DFT results

crystal	space group	functional	volume by a learned potential, on a structure that it relaxed and DFT didn't [Å³ per atom]	formation energy by a learned potential, on a structure that it relaxed and DFT didn't [eV per atom]	energy above rivals by a learned potential, on a structure that it relaxed and DFT didn't [meV per atom]	experiment
monoclinic Ti8OsCu2Te	C2/m, monoclinic	a learned potential, on a structure that the potential relaxed and DFT didn't	16.13	-0.262	49	-
Ti2MoSn	Cmcm	a learned potential, on a structure that the potential relaxed and DFT didn't	16.96	-0.361	-37	-
orthorhombic Li5MgSbTe2	Imm2, orthorhombic	a learned potential, on a structure that the potential relaxed and DFT didn't	23.13	-1.011	29	-
cubic KNaReTcO6	F-43m, cubic	a learned potential, on a structure that the potential relaxed and DFT didn't	11.46	-1.764	50	-
rhombohedral Ca3N2	R-3m, rhombohedral	a learned potential, on a structure that the potential relaxed and DFT didn't	21.35	-0.710	140	Ca3N2 (Ia-3): formation enthalpy -431 kJ/mol (298 K)
LiAgFeNbO5	P31m	a learned potential, on a structure that the potential relaxed and DFT didn't	12.39	-1.958	112	-
Sc2Te3	R-3c	a learned potential, on a structure that the potential relaxed and DFT didn't	29.50	-1.374	40	Sc2Te3 (Fddd): volume 29.41 Å³/atom (298 K, diffraction)
cubic MnGa	P2_13, cubic	a learned potential, on a structure that the potential relaxed and DFT didn't	14.35	-0.113	91	-